PBE predicts that In2AlN2Sb (I-4m2) (remark: doubtful) has a density of states within about 0.2 eV of the Fermi level of 0.308 states/eV per atom.
PBE predicts that Hf4SnGeSi2O16 (P-4m2) (+1.5% biaxial strain in the (001) plane, other dimensions held) has an energy relative to the unstrained cell of 6.370 meV/atom and a mean in-plane stress, positive in tension of 5.929 GPa.
r2SCAN gives antifluorite magnesium germanide a density of 3.110 g/cm³, a mean distance to the nearest neighbour of 2.760 Å, a lattice constant a of 6.374 Å and a mean distance from the Ge site to its 8 nearest neighbours of 2.760 Å. Experiment gives it a density of 3.08 g/cm³ (antifluorite) and a = 6.38 Å (antifluorite, 298 K).
PBEsol predicts that Ga3AlO6 (gallium aluminum oxide) (Cm) (+0.75% uniaxial strain along [001]) has a calculated band gap of 2.23 eV. In experiments on Al0.5Ga1.5O3 (alloy, monoclinic beta, C2/m), the band gap is 5.15 eV (film, XPS energy loss onset).
r2SCAN predicts that Hf3NbO8 (Pm-3m) (+3% biaxial strain in the (001) plane) has a density of 9.466 g/cm³, a mean distance to the nearest neighbour of 2.208 Å, a shortest distance from Hf to its first shell of neighbours of 2.207 Å, a longest distance from Hf to its first shell of neighbours of 2.212 Å and a strain normal to the (001) plane of -1.199 %.
MACE-MPA-0+D3(BJ) (machine-learned potential) gives CuPt-ordered Ga2PAs (+1% uniaxial strain along [11-20]) a lowest optical phonon at the zone centre (negative if imaginary) of 71.76 cm⁻¹.
LDA predicts that Al4Te2SeS (P31m) has a mean electron mass of 0.51 electron masses.
GW (G₀W₀@PBE) gives SnSiO4 (Pnc2) a calculated smallest direct gap of 4.574 eV.
r2SCAN predicts that a 2D slab of Ta2W2MoS10 (tantalum tungsten molybdenum sulfide) has a density of states within about 0.2 eV of the Fermi level of 0.300 states/eV per atom.
LAK predicts that La2AlGaO6 (lanthanum aluminum gallium oxide) (P4/mmm) has a calculated band gap of 4.09 eV.
r2SCAN gives Cd3SSe2 (Immm) a density of 6.577 g/cm³, a mean distance to the nearest neighbour of 2.778 Å, a lattice constant a of 3.969 Å, a lattice constant b of 5.624 Å, a lattice constant c of 11.93 Å and a mean distance from the Cd site to its 6 nearest neighbours of 2.811 Å.
PBEsol gives MnVC2 (manganese vanadium carbide) (Amm2) (remark: doubtful) a lattice constant b of 3.431 Å.
rev-vdW-DF2 predicts that MnBi2Se2Te2 (R3m) (+2% biaxial strain in the (0001) plane, other dimensions held) has a net moment of 0.71 μB per atom.
PBE gives CrTe (Fm-3m) a bulk modulus of 60 GPa. Experimentally, CrTe (P63/mmc) has a bulk modulus of 45.2 GPa.
PBEsol gives CdHgBe2S4 (P3m1) (-1.5% uniaxial strain along [0001]) a calculated band gap of 1.03 eV.
PBEsol gives NaBeSb (P63/mmc) (-1.6% biaxial strain in the (0001) plane) (remark: without LO-TO splitting) a top optical phonon of 570 cm⁻¹.
MACE-MPA-0 (machine-learned potential) predicts that Sn2PbSi (R3m) (+2% uniaxial strain along [0001], other dimensions held) has an energy relative to the unstrained cell of 2.375 meV/atom and a uniaxial stress, positive in tension of 1.139 GPa.
PBEsol predicts that Ga2TeSe (P42/mcm) (remark: doubtful: it includes the strain energy of another functional's geometry) has an energy of formation of -0.32 eV per atom.
r2SCAN+rVV10 gives CdI2-type platinum diselenide (at 2 GPa) a volume of 20.0 Å³ per atom. In experiments on PtSe2 (P-3m1) at ambient pressure, the volume is 20.18 Å³/atom (diffraction).
optB88-vdW gives Ga2In3As5 (gallium indium arsenide) (R3m) an energy of formation of -0.24 eV per atom.
PBEsol gives BaFe2P2I2 (Immm) (spins alternating (100) planes) a largest spin moment on one atom of 1.844 μB and an energy relative to the ferromagnetic start of 15.37 meV per Fe atom.
PBEsol gives CuZn5O6 (copper zinc oxide) (P3m1) (+1.5% shear strain between [11-20] and [0001]) (remark: doubtful) a density of states within about 0.4 eV of the Fermi level of 0.244 states/eV per atom and a spin polarisation near the Fermi level of -23.40 %.
PBE predicts that Ba3SrO4 (barium strontium oxide) (Pm-3m) (+4.5% uniaxial strain along [001], other dimensions held) has a hole mass (harmonic mean over directions) of 0.993 m_e and a uniaxial stress, positive in tension of 4.191 GPa.
PBE gives HgGa2Te4 (I-4) an elastic constant C33 of 39.99 GPa, an elastic constant C44 of 21.17 GPa, a Poisson's ratio (Hill average) of 0.246, a longitudinal speed of sound in a polycrystal of 2.751 km/s, a transverse speed of sound in a polycrystal of 1.596 km/s and an elastic Debye temperature of 163.3 K.